First-principles data

DFT-PBEsol predicts that tetragonal CsReO4 (I41/amd) has a unit cell dimension a of 5.908 angstrom, a c of 14.65 angstrom and a mass density of 4.976 g/cc. In the lab, CsReO4 (orthorhombic H0_4, Pnma) shows a density of 4.99 g/cm³.
DFT-PBEsol predicts that OsIn2 (Fddd) has a mean atomic volume of 18 A^3/atom.
DFT-PBEsol gives Nb2WTiO8 (Cmmm) a Debye temperature from elastic wave velocities of 580.7 K.
hybrid DFT (HSE06) gives SrAuO2 (C2/m) (-1.5% uniaxial strain along [010]) an effective mass of electrons of 0.53 m₀.
DFT (r2SCAN) gives intermetallic MoFe4Au (F-43m) (under biaxial strain of +2% in the (001) plane) (remark: doubtful) a mean atomic volume of 13 A^3/atom.
DFT (r2SCAN) predicts that La2Pt3ZnSn4 (P-4m2) has a D(E) averaged from about 0.2 eV below to about 0.2 eV above E_F of 0.373 states/eV per atom.
DFT-PBEsol gives intermetallic PtNi4 (I4/mmm) (magnetic moments reversed on every other (110) plane) a net magnetization of 0.0 μ_B/atom.
DFT (r2SCAN) gives intermetallic CoPt2In3 (P-3m1) (remark: doubtful) a mean atomic volume of 17 A^3/atom.
DFT-PBEsol gives intermetallic Pd3FePt4 (P4/mmm) a bulk modulus of 241 GPa.
LDA (VWN) gives intermetallic Pt2In (P63/mmc) (under biaxial strain of -1% in the (0001) plane) a D(E) averaged from about 0.2 eV below to about 0.2 eV above E_F of 0.288 states/eV per atom.
Tersoff (force field) gives 4H-Ge (P63/mmc) (+1% uniaxial strain along [0001]) an energy relative to the unstrained structure of 1.083 meV/atom and a tension-positive uniaxial stress of 1.526 GPa.
DFT (r2SCAN) predicts that CsCdAs3O6 (R3) (remark: doubtful) has a hole effective mass (harmonic mean over directions) of 1.086 m₀.
MACE-MPA-0 (machine-learned potential) predicts that MnAl2GeO6 (R3) has a C44 of 77.81 GPa, a ν_H of 0.302, a longitudinal acoustic velocity (polycrystalline average) of 8.300 km s⁻¹, an aggregate shear-wave velocity V_S of 4.417 km s⁻¹ and a Debye temperature from elastic wave velocities of 686.1 K.
MACE-MPA-0 (machine-learned potential) gives SrAl2ZrO6 (strontium aluminum zirconium oxide) (R32) an E_f of -3.1 eV atom⁻¹.
PBEsol+U predicts that Ta2MoO8 (Cmm2) has an effective mass of electrons of 0.63 m₀.
DFT-PBEsol gives intermetallic FeZn2 (I4/mmm) (120° spiral spin structure) a calculated band gap of 0.0 eV.
DFT-PBEsol predicts that Li2CdSiS4 (I-42m) has a mean atomic volume of 20 A^3/atom.
DFT (r2SCAN) predicts that Sr3MoO6 (strontium molybdenum oxide) (P21/c) has a mean atomic volume of 15 A^3/atom.
rSCAN gives ordered K0.6Na0.4Br (I4/mmm) (using the K3In2Br5 cell parameters) an effective mass of electrons of 0.39 m₀.
DFT-PBEsol gives gamma-MnS (P63mc) (external pressure of 1.5 GPa) (remark: not the ground state) a mean atomic volume of 21 A^3/atom. In the lab, MnS (F-43m) at ambient pressure shows a volume of 21.95 Å³/atom (diffraction).
rSCAN gives YSc6InN8 (yttrium scandium indium nitride) (C2/m) a calculated direct band gap of 0.778 eV.
DFT (r2SCAN) predicts that TaWO5 (tantalum tungsten oxide) (C2/c) has a D(E) averaged from about 0.4 eV below to about 0.4 eV above E_F of 0.374 states/eV per atom.
hybrid DFT (HSE06) predicts that Co2N (cobalt nitride) (Pbcn) has a calculated band gap of 0.0 eV.
DFT-PBEsol predicts that Cu2ZnSiS3Te (Cc) has a mean atomic volume of 20 A^3/atom.